rock-salt CrN by MACE-MPA-0 (machine-learned potential) (remark: not the ground state) => Voigt–Reuss–Hill shear modulus 37.53 GPa, Young's modulus E in the Hill approximation 103.7 GPa, second-order elastic constant C$_{11}$ 319.8 GPa, second-order elastic constant C$_{12}$ 58.02 GPa, second-order elastic constant C$_{44}$ 10.39 GPa, polycrystalline Poisson's ratio ν (Hill average) 0.381; vs measured: Young's modulus = 400 GPa (B1-NaCl); CrN (Fm-3m): C11 = 540 GPa (film, X-ray diffraction strain analysis of a polycrystalline coating), Poisson's ratio = 0.22 (film)